DFT results

At the r2SCAN0 level, Ba2YCu4O8 (Cmmm) shows a ΔH$_f$ of -1.9 eV/atom. At the B3LYP level, PbTaSe2 (P-6m2) shows a mean atomic volume of 26 Å3/atom. In the lab, it shows a volume of 23.96 Å³/atom (diffraction). According to DFT-LDA, olivine cobalt orthosilicate has a cell parameter a of 9.788 angstrom, a lattice constant b of 5.709 angstrom and a cell length c of 4.785 angstrom. Measurements on it find a = 10.302, b = 6.003, c = 4.782 Å (diffraction, on the paper's own axes). At the revPBE level, NaCl-type cerium nitride shows a mean atomic volume of 16 Å3/atom. Experiment gives CeN (Fm-3m) a volume of 15.73 Å³/atom (diffraction). At the r2SCAN0 level, copper zinc silicon sulfide (Pmn2$_1$) shows a mean atomic volume of 18 Å3/atom. In experiments on it, the volume is 18.26 Å³/atom (296 K, diffraction). At the HSEsol level, marcasite-type ruthenium diphosphide shows a cell parameter a of 5.070 angstrom, a lattice constant b of 5.846 angstrom and a cell length c of 2.840 angstrom. In the lab, it shows a = 5.117, b = 5.891, c = 2.871 Å (diffraction, on the paper's own axes). According to HSE, pyrite-type osmium disulfide (Pa-3) (r2SCAN-optimized structure) has a calculated bandgap energy of 0.8 eV. Experimentally, it has an optical gap of 2.0 eV (pyrite, polycrystal). At the MS2 level, sillenite Bi$_{12}$GeO$_{20}$ shows a single-crystal elastic constant C33 of 125 GPa, a single-crystal elastic constant C44 of 26.6 GPa and a single-crystal elastic constant C66 of 26.6 GPa. As measured, Bi12GeO20 (I23) has a C44 of 25.5 GPa (single crystal, 300 K). At the GGA-PBE level, KAg$_2$SbS$_3$ (P-1) shows a ΔH$_f$ of -0.5 eV/atom. At the r²SCAN level, trimanganese tetraoxide (I4$_1$/amd) shows a μ$_{spin}$(Mn) of 3.92 μB. Experimentally, it has an ordered moment of 3.78 μB (hausmannite, for Mn, 29 K, tetrahedral A site). At the DFT-LDA level, nickel phosphorus trisulfide (C2/m) shows a mean atomic volume of 17 Å3/atom. At the AM05 level, NaCl-type barium selenide shows an isotropic modulus of rigidity of 22.0 GPa, a polycrystalline elastic modulus E of 55.2 GPa, a ν (polycrystalline) of 0.256, a single-crystal elastic constant C11 of 85.2 GPa, a single-crystal elastic constant C12 of 13.8 GPa and a single-crystal elastic constant C13 of 13.8 GPa. According to PBEsol+U, HoFeO3 (Pnma) (remark: on the crystal relaxed again in that, with a U of 3.5 eV on Fe) has an optical permittivity ε$_{opt}$ of 6.40. According to optB86b-vdW, pyrope (Mg$_3$Al$_2$Si$_3$O$_{12}$) has an isotropic modulus of rigidity of 88.3 GPa, a polycrystalline elastic modulus E of 225 GPa, a ν (polycrystalline) of 0.273, a single-crystal elastic constant C11 of 285 GPa, a single-crystal elastic constant C12 of 105 GPa and a single-crystal elastic constant C13 of 105 GPa. Experiment gives Mg3Al2Si3O12 (Ia-3d) a shear modulus of 92 GPa (295 K, Voigt-Reuss-Hill average of measured elastic constants), a Poisson's ratio of 0.27 (pyrope, 298 K), a C11 of 296.2 GPa (pyrope, garnet, single crystal, 298 K) and a C12 of 111.1 GPa (pyrope, garnet, single crystal, 298 K). At the B3LYP level, C15 ZrMo$_2$ shows a ΔH$_f$ of -0.2 eV/atom. In the lab, it shows a formation enthalpy of -17.4 kJ/mol (powder, high-temperature direct synthesis calorimetry). At the RPBE level, cubic cadmium fluoride (remark: without LO-TO splitting) shows a top zone-centre optical mode of 268 cm^-1. Measurements on it find a highest zone-centre phonon of 315 cm⁻¹ (300 K, Raman scattering). According to r²SCAN, trigonal lithium niobate has a bulk modulus B$_0$ of 118 GPa. As measured, it has a bulk modulus of 117.38 GPa (trigonal, single crystal, 298 K, Hill average of single-crystal constants, adiabatic, ultrasonic pulse). According to r²SCAN, Tl$_2$Hg$_3$S$_4$ (C2/c) has a calculated direct gap E$_g$^dir of 2.10 eV. According to HSE, BaMn$_2$P$_2$ (I4/mmm) has a cell parameter a of 4.100 angstrom and a cell length c of 13.185 angstrom. Experimentally, it has a = 4.038, c = 13.065 Å (ThCr2Si2-type tetragonal, 300 K, powder XRD). According to r2SCANh, BaY$_2$ZnO$_5$ (Pnma) has a cell parameter a of 12.306 angstrom, a lattice constant b of 5.698 angstrom and a cell length c of 7.061 angstrom. Measurements on BaY2ZnO5 (Pnma) find a = 12.337, b = 5.709, c = 7.07 Å (powder X-ray Rietveld refinement, on the paper's own axes). At the G0W0 and the Bethe-Salpeter equation, for the lowest exciton, which may be dark or indirect level, rocksalt potassium fluoride (r2SCAN-optimized structure) shows a calculated E$_g$ (optical) of 9.04 eV. When KF (Fm-3m) is measured, the band gap is 10.7 eV (rocksalt). At the rVV10 level, cesium hexaiodostannate double perovskite (remark: without LO-TO splitting) shows a top zone-centre optical mode of 144 cm^-1. According to HSEsol, CoTa2O6 (P42/mnm) has a μ$_{spin}$(Co) of 2.62 μB. At the BEEF-vdW level, cubic barium stannate (Pm-3m) shows an isotropic modulus of rigidity of 89.4 GPa, a polycrystalline elastic modulus E of 218 GPa, a ν (polycrystalline) of 0.221, a single-crystal elastic constant C11 of 244 GPa, a single-crystal elastic constant C12 of 73.1 GPa and a single-crystal elastic constant C13 of 73.1 GPa. Experiment gives BaSnO3 (Pm-3m) a shear modulus of 99.9 GPa (cubic, ceramic), a Young's modulus of 244 GPa (cubic, ceramic, 298 K, about 95% dense) and a Poisson's ratio of 0.22 (cubic, ceramic).